Computed values

Formula & Symmetry & System & Theory & Remark & Maximum zone-center phonon frequency (no LO-TO splitting) [cm^-1] & expt. \\
\hline
tetragonal ordered Sn0.1Si0.4Ge0.5 & I-4m2 & (001) plane strained biaxially by -3.6%, remaining dimensions unchanged & PBE & without LO-TO splitting & 415 & - \\
hexagonal TaCdSe2 & P-6m2 & - & rev-vdW-DF2 & without LO-TO splitting & 272 & - \\
B4N3P & Imm2 & - & PET-OMat-S+D3(BJ) (machine-learned potential) & without LO-TO splitting & 1490 & - \\
trigonal ordered Ga0.5Al0.5N & P3m1 & (0001) plane strained biaxially by +2% & PBE & without LO-TO splitting & 736 & - \\
rock-salt HgS & Fm-3m & - & PBEsol & without LO-TO splitting & 146 & HgS (cinnabar, P3121): highest zone-centre phonon = 347.6 cm⁻¹ (powder, Raman spectroscopy) \\
rhombohedral MgI2 & R-3m & (0001) plane strained biaxially by -1.5% & PET-OMat-S+D3(BJ) (machine-learned potential) & without LO-TO splitting & 280 & - \\
rhombohedral MgSnN2 & R3m & +3% [0001] uniaxial strain, lateral dimensions fixed & PBE & without LO-TO splitting & 627 & - \\
tetragonal ordered Sc0.75Al0.25N & P4/mmm & uniaxial strain ∥ [110]: -2.4% & PET-OMAD-S+D3(BJ) (machine-learned potential) & without LO-TO splitting & 763 & - \\
tetragonal YRu2Si2 & I4/mmm & under 4 GPa pressure & PET-OMat-S (machine-learned potential) & without LO-TO splitting & 408 & - \\
orthorhombic GePb2O6 & C222 & - & MACE-MPA-0 (machine-learned potential) & without LO-TO splitting & 730 & - \\
cubic LiBaScTeO6 & F-43m & - & r2SCAN & without LO-TO splitting & 768 & - \\
Pb2CdFeO4 & Pmmm & - & MACE-MPA-0 (machine-learned potential) & without LO-TO splitting & 570 & - \\
rhombohedral NiAg & R-3m & - & EAM (force field) & without LO-TO splitting & 225 & - \\
orthorhombic ordered MoS1.5Te0.5 & Imm2 & - & SevenNet-0+D3(BJ) (machine-learned potential) & without LO-TO splitting & 461 & - \\
monoclinic Pb4SnSe3Te2 & Cm & - & PET-OMAD-S (machine-learned potential) & without LO-TO splitting & 146 & - \\
cubic Ge5C3 & P-43m & same cell size and shape as Si5C3 & BLYP & without LO-TO splitting & 690 & - \\
zinc-blende GaP & F-43m & - & PBEsol & without LO-TO splitting & 355 & highest zone-centre phonon = 367 cm⁻¹ (zinc blende, Raman spectroscopy) \\
cubic GeS & Fm-3m & under 15 GPa pressure & LDA & without LO-TO splitting & 81 & - \\
rhombohedral BaFe2ZrO6 & R3 & - & SevenNet-0 (machine-learned potential) & without LO-TO splitting & 649 & - \\
cubic SnTe & Fm-3m & same cell size and shape as GeTe & PET-MAD-S 1.6 (machine-learned potential) & without LO-TO splitting & 107 & unstrained SnTe (rock salt, Fm-3m): zone-centre TO phonon = 3.2 meV (4 K) \\
orthorhombic Ca2Si & Pnma & - & PBE+D3(BJ) & without LO-TO splitting & 269 & - \\
hcp Cu & P6_3/mmc & (11-20) plane strained biaxially by +3% & PBE & without LO-TO splitting & 201 & - \\
tetragonal GeGa2S4 & I-4m2 & - & PET-OMat-S (machine-learned potential) & without LO-TO splitting & 346 & - \\
PtSe2 & - & sheet, +1.5% biaxial strain in its plane & GFN1-xTB (tight binding) & without LO-TO splitting & 215 & - \\
RbInBr4 & P21/c & - & PET-OMat-S (machine-learned potential) & without LO-TO splitting & 217 & - \\
tetragonal AuLi2AsSe4 & P-42m & - & SevenNet-l3i5 (machine-learned potential) & without LO-TO splitting & 316 & - \\
trigonal CdPbTe2 & P3m1 & - & PET-OMat-S (machine-learned potential) & without LO-TO splitting & 138 & - \\
orthorhombic MgCoO2 & Pmn2_1 & - & MACE-MPA-0 (machine-learned potential) & not the ground state; without LO-TO splitting & 516 & - \\
Al3P2As & P3m1 & - & PBE+D3(BJ) & without LO-TO splitting & 443 & - \\
rhombohedral ordered Y3Sc0.5Al0.5N4 & R-3m & - & PET-OMAD-S (machine-learned potential) & without LO-TO splitting & 605 & - \\
tetragonal Sr2MgSn2O7 & P-42_1m & - & rigid-ion Morse (force field) & without LO-TO splitting & 817 & - \\
hexagonal CoZn & P-6m2 & - & revPBE & without LO-TO splitting & 270 & - \\